Calculated properties

Compound; Symmetry; observed; Functional; V/N [Å^3/atom]
Pt; Fm-3m; volume 15.08 Å³/atom (diffraction); rev-vdW-DF2; 15
MgZn2-type Al2Hf; -; -; PBEsol; 17
BiTlTe2; R-3m; -; BLYP; 40
Ag3Ba4Ge20; Pm-3n; volume 23.59 Å³/atom (diffraction); revTPSS; 23
Bi3O4Cl; C2/c; volume 18.66 Å³/atom (293 K, diffraction); HSEsol; 18
PdI2O6; Pbca; volume 14.76 Å³/atom (293 K, diffraction); PBE0; 16
antifluorite K2Te; -; volume 46.50 Å³/atom (diffraction); PBE; 46
ZnCa2Si2O7; P-421m; volume 12.80 Å³/atom (diffraction); HSE06; 13
Y5Sn3; P63/mcm; volume 28.03 Å³/atom (diffraction); r2SCAN+rVV10; 28
CdP4; P21/c; volume 20.67 Å³/atom (diffraction); r²SCAN; 21
rock-salt AgF; Fm-3m; volume 14.89 Å³/atom (diffraction); HSEsol; 15
fluorite-type Ga2Au; -; volume 18.57 Å³/atom (diffraction); revPBE+D3; 19
SnGa4Ba4Se12; P-421c; volume 28.69 Å³/atom (153 K, diffraction); vdW-DF-cx; 28
Cs; Im-3m; volume 111.66 Å³/atom (78 K, diffraction); revPBE+D3; 118
hexagonal graphite (C); -; volume 8.82 Å³/atom (diffraction); r2SCAN0; 9
Ca4LaO10B3; Cm; volume 13.01 Å³/atom (diffraction); PBEsol; 13
tetragonal Pb2CsBr5; -; -; r²SCAN; 35
Heusler InZrPd2; -; -; B3LYP; 19
SnTiRh2; I4/mmm; -; vdW-DF2; 17
cubic perovskite MnKF3; Pm-3m; volume 14.65 Å³/atom (293 K, diffraction); HSEsol; 14
cubic La2O3; Ia-3; volume 18.62 Å³/atom (diffraction); r2SCAN+D3; 18
SnZrS3; Pnma; volume 23.63 Å³/atom (295 K, diffraction); optB86b-vdW; 24
Co3Lu; R-3m; -; r²SCAN; 14
hexagonal AlCe3; -; volume 29.27 Å³/atom (diffraction); r2SCANh; 30
Be2C; Fm-3m; volume 6.77 Å³/atom (diffraction); revPBE; 7
phenacite (Be2SiO4); -; volume 8.82 Å³/atom (diffraction); PBE; 9
CdSmCsSe3; Cmcm; volume 31.66 Å³/atom (153 K, diffraction); HSE06+D3; 30
NdB6; Pm-3m; volume 10.05 Å³/atom (diffraction); LDA; 10
KV2O13I3; Ima2; volume 15.30 Å³/atom (293 K, diffraction); MS2; 15
NiYGe3; Cmmm; -; r²SCAN; 18
ferberite (WFeO4); -; volume 11.13 Å³/atom (diffraction); HSEsol; 11
RuO2; P42/mnm; volume 10.46 Å³/atom (diffraction); PET-OMATPES (a learned potential that was trained on r2SCAN), at its own relaxed structure and not DFT's; 10